Computed values

compound & space group & case & method & remark & result & measured \\
\hline
wurtzite AlN & P6_3mc & +1% uniaxial strain along [0001], other dimensions held & r2SCAN meta-GGA & - & theoretical smallest direct gap 4.837 eV & unstrained AlN (2H, P63mc): band gap = 6.2 eV (300 K) \\
InS2Ta & P-6m2 & +2.4% uniaxial strain along [0001] & TM & doubtful & energy relative to the unstrained cell 5.168 meV/atom & - \\
AgRhTe2 & R-3m & - & DFT (PBEsol) & - & lowest optical phonon at the zone centre (negative if imaginary) 46.51 cm⁻¹ & - \\
NOSb & Cc & - & r2SCAN meta-GGA & - & volume 20.2 Å³/atom & - \\
CdPbSe2SnTe & Imm2 & - & PET-OMat-S (machine-learned potential) & - & volume 29.0 Å³/atom & - \\
BS & P-3m1 & - & mTASK & - & theoretical band gap 3.06 eV & BS (rhombohedral layered r-BS, R-3m): band gap = 3.1 eV (powder, 300 K, UV-visible absorption spectroscopy) \\
D03-ordered AlFe3 & - & +2% biaxial strain in the (001) plane & r2SCAN meta-GGA & - & density 6.731 g/cm³; mean distance to the nearest neighbour 2.500 Å; shortest distance from Fe to its first shell of neighbours 2.500 Å; longest distance from Fe to its first shell of neighbours 2.500 Å; strain normal to the (001) plane -4.875 % & unstrained AlFe3 (ordered bcc, Fm-3m): density = 6.67 g/cm³ \\
Ba2GaO6Ru & Fm-3m & - & r2SCAN meta-GGA & not the ground state & theoretical band gap 0.83 eV & - \\
Hg4Se5Sn2Te & P3m1 & - & PET-OMAD-S (machine-learned potential) & without LO-TO splitting & top optical phonon 175 cm-1 & - \\
Bi2Cs2O5 & P1 & -2.25% uniaxial strain along [100], other dimensions held & HSE06 hybrid DFT & - & theoretical smallest direct gap 2.915 eV & - \\
As2CuHf & R-3m & - & BEEF-vdW & - & volume 19.3 Å³/atom & - \\
GeIn4Sb2Te & I-42m & - & r2SCAN meta-GGA & - & lowest optical phonon at the zone centre (negative if imaginary) 40.81 cm⁻¹ & - \\
PtCu2 & P-62m & - & r2SCAN+rVV10 & - & theoretical band gap 0.00 eV & - \\
GaTi3Zn2 & P4/mmm & -0.75% biaxial strain in the (001) plane & HSE06 hybrid DFT & - & density of states within about 0.2 eV of the Fermi level 0.682 states/eV per atom; energy relative to the unstrained cell 0.881 meV/atom; mean in-plane stress, positive in tension -1.425 GPa & - \\
AlBaMgPt2 & I-4m2 & - & HSE06 hybrid DFT & without LO-TO splitting & top optical phonon 289 cm-1 & - \\
Ge13C & I-4m2 & - & vdW-DF2 & - & energy of formation 0.20 eV/atom & - \\
CsMgAgTe2 & I-4m2 & - & TASK & - & theoretical band gap 3.27 eV & - \\
Co4Ge4HfZr & Cmmm & - & r2SCAN meta-GGA & - & volume 14.3 Å³/atom & - \\
ordered TaSi0.5Ge1.5 & C2 & - & MACE-MPA-0 (machine-learned potential) & - & lowest optical phonon at the zone centre (negative if imaginary) 101.8 cm⁻¹ & - \\
Al3AsP2 & Pmn2_1 & - & DFT (PBEsol) & doubtful & static permittivity 10.9 & - \\
CaGe & Cmcm & +1.5% biaxial strain in the (001) plane & MACE-MPA-0 (machine-learned potential) & - & energy relative to the unstrained cell 3.442 meV/atom; mean in-plane stress, positive in tension 1.423 GPa & - \\
Sb4AlNAs4 & I-4 & +0.5% uniaxial strain along [110] & HSE06 hybrid DFT & doubtful & theoretical smallest direct gap 0.567 eV & - \\
O2Sb2Se & P2_1/m & - & r2SCAN+D3(BJ) & - & mean distance from Se to its 2 nearest neighbours 2.561 Å & - \\
ZrGe & P63/mmc & - & r2SCAN meta-GGA & - & phonon-limited resistivity at 300 K 17.1 μΩ cm & ZrGe (Pnma): resistivity = 61.8 μΩ cm (298 K) \\
H6Mn2Sr & P6/mmm & - & DFT (PBEsol) & - & longitudinal speed of sound in a polycrystal 4.982 km/s; transverse speed of sound in a polycrystal 2.808 km/s; elastic Debye temperature 439.7 K & - \\
HfN2Sr & P4/nmm & - & mBEEF & - & theoretical smallest direct gap 1.931 eV & - \\
AgS4Sn2Y & P2/m & - & HSE06 hybrid DFT & - & theoretical band gap 1.14 eV & - \\
Hg3MgSe2Te2 & R3m & - & DFT (PBEsol) & - & volume 31.0 Å³/atom & - \\
Al3BN3P & P3m1 & on the lattice of Ga3BN3P & optB88-vdW & - & theoretical smallest direct gap 1.208 eV & - \\
Co2MnNi2 & C2/m & - & WC & - & density of states within about 0.4 eV of the Fermi level 1.553 states/eV per atom; spin polarisation near the Fermi level -1.63 %; largest spin moment on one atom 2.015 μB & - \\
Mg4ZnO5 & I4/m & - & WC & - & volume 9.6 Å³/atom & - \\
Li2NaRbS2 & P4mm & - & WC & - & mean electron mass 0.34 m_e & - \\